{"compound": "GaInPAs (11-20) surface", "space_group": "P3m1", "system": "6.2 Å slab", "method": "PBE+D3", "calculated smallest valence-to-conduction band gap at the same k-point [eV]": 1.418}
{"compound": "GeSi5 (010) surface", "space_group": "Imm2", "system": "11.6 Å layer with hydrogen surface passivation", "method": "GLLB-SC", "calculated smallest valence-to-conduction band gap at the same k-point [eV]": 1.548}
{"compound": "PbCl2-type BaCl2 (010) surface", "system": "4.7 Å slab", "method": "PBE0@PBE", "calculated smallest valence-to-conduction band gap at the same k-point [eV]": 7.953}
{"compound": "Zn2PI", "space_group": "R3m", "system": "freestanding sheet, 1 monolayer", "method": "rev-vdW-DF2", "calculated smallest valence-to-conduction band gap at the same k-point [eV]": 1.146}
{"compound": "SnZnSb2", "system": "(110)-oriented slab, approximately 9 Å thick, with As on the outermost Sb sites", "method": "GGA-PBEsol", "calculated smallest valence-to-conduction band gap at the same k-point [eV]": 0.612}
{"compound": "galena (PbS)", "space_group": "Fm-3m", "system": "(110) surface, 8.3 Å film", "method": "GGA-PBE", "calculated smallest valence-to-conduction band gap at the same k-point [eV]": 1.374, "lab value": "bulk PbS (rocksalt, Fm-3m): smallest direct gap = 0.41 eV (300 K)"}
{"compound": "thortveitite (Sc2Si2O7)", "space_group": "C2/m", "system": "(110) surface, 15.2 Å slab", "method": "GGA-PBEsol", "calculated smallest valence-to-conduction band gap at the same k-point [eV]": 4.169}
{"compound": "SnGeSe4", "space_group": "C2/m", "system": "freestanding sheet, 2 layers thick", "method": "HSEsol", "calculated smallest valence-to-conduction band gap at the same k-point [eV]": 0.841}
{"compound": "3R-MoSSe", "system": "freestanding sheet, 2 layers thick", "method": "HSEsol", "calculated smallest valence-to-conduction band gap at the same k-point [eV]": 1.723}
{"compound": "B3NP2", "space_group": "Imm2", "method": "r²SCAN", "calculated smallest valence-to-conduction band gap at the same k-point [eV]": 1.390}
{"compound": "TaScO4 (100) surface", "space_group": "Cmmm", "system": "10.0 Å slab", "method": "GGA-PBEsol", "calculated smallest valence-to-conduction band gap at the same k-point [eV]": 0.426}
{"compound": "Al2GaCaAs (11-20) surface", "space_group": "P3m1", "system": "8.5 Å slab", "method": "DFT-LDA", "remark": "doubtful: the gap is so narrow that the bands may be crossed or inverted", "calculated smallest valence-to-conduction band gap at the same k-point [eV]": 0.119}
{"compound": "rutile TiO2", "space_group": "P42/mnm", "method": "HSEsol", "calculated smallest valence-to-conduction band gap at the same k-point [eV]": 3.330, "lab value": "smallest direct gap = 3.2 eV (rutile)"}
{"compound": "Al2SbP (11-20) surface", "space_group": "R3m", "system": "4.1 Å slab", "method": "r²SCAN", "calculated smallest valence-to-conduction band gap at the same k-point [eV]": 2.220}
{"compound": "Na4SSe", "space_group": "P4/mmm", "method": "PBE+D3(BJ)", "calculated smallest valence-to-conduction band gap at the same k-point [eV]": 2.292}
{"compound": "Zn2MgSe3", "space_group": "Imm2", "method": "HSE06@PBE", "calculated smallest valence-to-conduction band gap at the same k-point [eV]": 2.675}
{"compound": "GaInSb2 (11-20) surface", "space_group": "P3m1", "system": "6.7 Å slab", "method": "GGA-PBEsol", "calculated smallest valence-to-conduction band gap at the same k-point [eV]": 0.907, "lab value": "bulk Ga0.5In0.5Sb (alloy, F-43m): band gap = 0.43 eV"}
{"compound": "SnGeN2", "space_group": "Ima2", "method": "HSE06+D3(BJ)", "calculated smallest valence-to-conduction band gap at the same k-point [eV]": 2.053}
{"compound": "antifluorite K2Se (111) surface", "system": "4.3 Å slab", "method": "GGA-PBE", "calculated smallest valence-to-conduction band gap at the same k-point [eV]": 2.139}
{"compound": "GaIn2As2Sb (010) surface", "space_group": "Imm2", "system": "13.1 Å slab", "method": "HSE", "calculated smallest valence-to-conduction band gap at the same k-point [eV]": 1.069}
{"compound": "Ag2ZnSnO4", "space_group": "C2/m", "system": "(010) surface, 8.0 Å film", "method": "GGA-PBE", "remark": "doubtful: the k-points may have missed a band edge, or a crossing of bands", "calculated smallest valence-to-conduction band gap at the same k-point [eV]": 0.210}
{"compound": "CuScS2 (11-20) surface", "space_group": "P3m1", "system": "9.4 Å slab", "method": "PW91", "calculated smallest valence-to-conduction band gap at the same k-point [eV]": 1.149, "lab value": "bulk CuScS2 (P3m1): smallest direct gap = 2.3 eV (optical absorption)"}
{"compound": "ZrHfO4 (010) surface", "space_group": "Pc", "system": "15.1 Å slab", "method": "DFT-LDA", "calculated smallest valence-to-conduction band gap at the same k-point [eV]": 3.535}
{"compound": "α-CsCl", "space_group": "Pm-3m", "system": "(110) surface, 11.2 Å film", "method": "PBE+D4", "calculated smallest valence-to-conduction band gap at the same k-point [eV]": 4.346, "lab value": "bulk CsCl (Pm-3m): band gap = 8.3 eV"}
{"compound": "zinc-blende CdS (110) surface", "space_group": "F-43m", "system": "18.6 Å slab", "method": "GGA-PBEsol", "calculated smallest valence-to-conduction band gap at the same k-point [eV]": 1.312, "lab value": "bulk CdS (cubic, F-43m): band gap = 2.5 eV (298 K)"}
{"compound": "rutile SnO2", "space_group": "P42/mnm", "method": "HSE06@PBE", "calculated smallest valence-to-conduction band gap at the same k-point [eV]": 2.754, "lab value": "band gap = 3.6 eV (n-type)"}
{"compound": "SnGeO4", "space_group": "I41md", "system": "(110) surface, 7.0 Å film", "method": "HSE06@PBE", "calculated smallest valence-to-conduction band gap at the same k-point [eV]": 3.245}
{"compound": "Sb2S3", "space_group": "C2/m", "method": "GLLB-SC", "calculated smallest valence-to-conduction band gap at the same k-point [eV]": 1.704, "lab value": "Sb2S3 (Pnma): smallest direct gap = 1.72 eV (single crystal, direct, optical absorption)"}
{"compound": "4H-SiC (10-10) surface", "system": "5.4 Å layer with hydrogen surface passivation", "method": "HSE06@PBE", "calculated smallest valence-to-conduction band gap at the same k-point [eV]": 4.210, "lab value": "bulk SiC (3C, F-43m): smallest direct gap = 6.0 eV (298 K)"}
{"compound": "3R-MoTe2", "system": "freestanding sheet, 1 monolayer", "method": "rev-vdW-DF2", "calculated smallest valence-to-conduction band gap at the same k-point [eV]": 1.129, "lab value": "bulk MoTe2 (P63/mmc): smallest direct gap = 1.06 eV (spectroscopic ellipsometry)"}
{"compound": "ScPO4 (100) surface", "space_group": "I-4", "system": "11.4 Å slab", "method": "GGA-PBE", "calculated smallest valence-to-conduction band gap at the same k-point [eV]": 2.758}
{"compound": "BaPbSSe", "space_group": "R3m", "method": "HSE06@PBE", "calculated smallest valence-to-conduction band gap at the same k-point [eV]": 2.318}